Simulation summary

## Rb2AsBr5 [I4mm]
MACE-MPA-0 (machine-learned potential) results
atomic volume: 39.3 Å³ per atom

## SiGeCl4 [Pmn21], +1% (100) biaxial strain
HSE06+D3 results
longest Ge–neighbour distance in the first coordination sphere: 2.408 Å
strain along the (100) plane normal: -0.128 %

## 4H-stannic sulfide [P63mc]
GW (G0W0 from r2SCAN) results
calculated bandgap: 2.51 eV
observed: band gap = 2.22 eV (4-layer polytype, optical absorption)

## MgIr3 [Imm2], external pressure of 3 GPa
PET-OMat-S (machine-learned potential) results
lowest q = 0 optical phonon frequency ν_opt (minus sign if imaginary): 127.7 1/cm

## InNiSn [F-43m]
r2SCAN meta-GGA results
ΔH_f: -0.20 eV atom⁻¹

## RbKGaF5 [Pmmm]
r2SCAN meta-GGA results
m_e*: 0.58 m_e

## Cs2ZrBr5I [I4mm]
PET-MAD-S 1.6 (machine-learned potential) results
atomic volume: 38.1 Å³ per atom

## MgRuAs [P-62m]
optB88-vdW results
ΔH_f: -0.35 eV atom⁻¹

## Br2ICl [C2/m], +1.5% (001) biaxial strain
M11-L results
calculated smallest direct gap: 1.599 eV

## Tl3InH4S4 [P1]
SOGGA results
orientationally averaged effective hole mass (harmonic average): 1.365 m_e

## Mg2CdPt3Zn2 [Immm]
r2SCAN meta-GGA results
mass density: 11.70 g/cm3
mean nearest-neighbour distance: 2.699 Å
lattice constant a: 3.776 Å
unit-cell parameter b: 4.081 Å
unit-cell edge length c: 16.16 Å
average Pt-site bond length (12 nearest neighbors): 2.824 Å

## chromium diarsenide [P-6m2]
r2SCAN meta-GGA results
remark: without LO-TO splitting
highest phonon wavenumber at q = 0 (without LO–TO splitting): 346 1/cm